PBEsol predicts that BaSrAl4S4Se4 (C222, orthorhombic) has a cell volume per atom of 25.5 Å³ per atom. SevenNet-0 (machine-learned potential) predicts that Tl3Cd2Cl7 (I4/mmm, tetragonal) has a ΔHf of -1.12 eV/atom. PET-OMat-S (machine-learned potential) gives Zr2ZnN (C2/m, monoclinic) a highest phonon frequency at q = 0 for the cell used in the calculation of 506.8 cm-1. GFN1-xTB (tight binding) predicts that rock-salt GaN (Fm-3m) (+2% uniaxial strain along [001]) has an energy relative to the unstrained structure of 2.335 meV/atom and a uniaxial stress (tension positive) of 3.048 GPa. MACE-MPA-0 (machine-learned potential) gives Ti4ZnInC2 (P-6m2, hexagonal) a K0 of 135 GPa. r2SCAN+D3(BJ) predicts that VS2 (P63/mmc, hexagonal) (constrained to the NbS2 lattice) (remark: without LO-TO splitting) has a highest Γ-point phonon frequency of 390 cm-1. In experiments on unstrained VS2 (P-3m1), the highest zone-centre phonon is 390 cm⁻¹ (powder, 5 K, far-infrared absorption in a CsI pellet). SevenNet-l3i5 (machine-learned potential) predicts that LaPdMgGa2 (F222, orthorhombic) has a ΔHf of -0.67 eV/atom. r2SCAN gives Ta2Al (I4/mmm, tetragonal) a mass per unit volume of 12.44 g/cc, a mean nearest-neighbor separation of 2.827 Å, a lattice parameter a of 3.421 Å, a lattice constant c of 8.870 Å and an average of the 14 shortest interatomic distances from the Ta site of 3.018 Å. As measured, Ta2Al (P42/mnm) has a density of 12.774 g/cm³ (X-ray).